First-principles data

At the DFT (PBE) level, AlGaInP3 in P3m1 shows a calculated band gap E_g of 1.0 eV.
According to HSE06@PBE, a sheet of HfSSe in P3m1 (5 layers) has a calculated band gap E_g of 1.3 eV.
According to PBE+U, the (100) surface of TiO2(B) in C2/m (5.8 Å film) has a calculated band gap E_g of 3.5 eV. Experiment gives TiO2 (TiO2 (B), C2/m) a band gap of 3.0 eV (n-type).
According to HSE06@PBE, a sheet of Sb4Se3Te3 in Pm (1 layer) has a calculated band gap E_g of 1.1 eV. As measured, bulk Sb2Se1.5Te1.5 (alloy) has an optical gap of 0.09 eV (optical properties).
At the HSEsol level, BaO12Sn4Sr3 in Pmm2 shows a calculated band gap E_g of 3.1 eV.
At the DFT (r2SCAN) level, the (001) surface plane of wilkmanite (trinickel tetraselenide) (15.8 Å film) shows a calculated band gap E_g of 0.0 eV. In the lab, bulk Ni3Se4 (C2/m) shows a band gap of 0 eV (metallic, no gap).
At the DFT (r2SCAN) level, GeS6SrTe in P312 shows a calculated band gap E_g of 0.2 eV.
According to PBE+D3, In3Sb3SeTe8 in Cm has a calculated band gap E_g of 0.0 eV.
According to hybrid DFT (HSE06), a sheet of Bi2Te3 (bismuth telluride) in R-3m (2 layers) has a calculated band gap E_g of 0.9 eV. In experiments on Bi2Te3 (rhombohedral tetradymite, R-3m), the band gap is 0.14 eV (film, 10 layers, 300 K, ARPES).
According to DFT-LDA, Zr2HfPbSi2O12 in C2 has a calculated band gap E_g of 2.3 eV.
According to DFT (PBEsol), the (010) surface of GeHfO4 in P21/m (7.8 Å film) has a calculated band gap E_g of 4.0 eV.
At the DFT (PBEsol) level, SnGeO4 in P21/c shows a calculated band gap E_g of 0.4 eV.
At the DFT (PBE) level, a sheet of Ge4TeSe3 shows a calculated band gap E_g of 1.0 eV.
At the DFT (PBEsol) level, Co3NiSi2 in Pm shows a calculated band gap E_g of 0.0 eV.
According to DFT (r2SCAN), As3Ga2In4P3 in Cm has a calculated band gap E_g of 0.2 eV.
According to DFT-LDA, CdCl4Mn in C2/m has a calculated band gap E_g of 1.5 eV.
According to hybrid DFT (HSE06), Mg2SSe in P-4m2 has a calculated band gap E_g of 3.8 eV.
According to hybrid DFT (HSE06), Hf3O8Zr in P-42m has a calculated band gap E_g of 6.1 eV.
According to DFT-LDA, a hcp silver(0001) slab (4.8 Å film) has a calculated band gap E_g of 0.0 eV. When bulk Ag (Fm-3m) is measured, the band gap is 0 eV (a metal, no gap).
At the DFT (PBE) level, a CoGa3(100) slab in P42/mnm (9.4 Å film) shows a calculated band gap E_g of 0.0 eV. Experimentally, bulk CoGa3 (tetragonal, P42/mnm) has a band gap of 0 eV (a metal, no gap).
According to rSCAN, the (001) surface of diamond-cubic Ge in Fd-3m (14.4 Å film, hydrogen-capped) has a calculated band gap E_g of 0.9 eV.
According to PBE0@PBE, the (010) surface of InGaN2 in Pmc21 (11.7 Å film) has a calculated band gap E_g of 2.1 eV. In experiments on In0.5Ga0.5N (alloy, wurtzite, P63mc), the band gap is 1.75 eV (film, 295 K, optical absorption).
At the HSE06@PBE level, a sheet of orthorhombic GeS in Pnma (3 layers) shows a calculated band gap E_g of 2.2 eV. When GeS (Pnma) is measured, the band gap is 1.6 eV (nanostructure, 60 layers, absorption edge).
According to HSE06@PBE, a CaPbS2(11-20) slab in R-3m (8.1 Å film) has a calculated band gap E_g of 2.6 eV.
According to HSE06@PBE, KNaBi2Hf4O12 in Pmm2 has a calculated band gap E_g of 5.0 eV.
According to DFT (PBEsol), HfSe4Si4Zr3 in I4mm has a calculated band gap E_g of 0.0 eV.
According to r2SCAN+SOC, a VW3(010) slab in Cmmm (8.9 Å film) has a calculated band gap E_g of 0.0 eV.
At the HSE03 level, 1T-HfS2 in P-3m1 shows a calculated band gap E_g of 1.5 eV. Measurements on HfS2 (P-3m1) find a band gap of 2.06 eV (20 K, transmittance and thermoreflectance).
At the HSE06@PBE level, a BaSSe(010) slab in Cc (7.4 Å film) shows a calculated band gap E_g of 2.0 eV.
At the HSE06@PBE level, the (010) surface plane of SrSO3 (strontium sulfite) in P21/m (13.1 Å film) shows a calculated band gap E_g of 5.4 eV.
According to HSE06@PBE, ZrNF in P21/c has a calculated band gap E_g of 3.6 eV.
At the hybrid DFT (HSE06) level, the (100) surface plane of low cristobalite (silica) (7.5 Å film) shows a calculated band gap E_g of 7.4 eV. As measured, bulk SiO2 (phase not stated) has a band gap of 9.0 eV (300 K).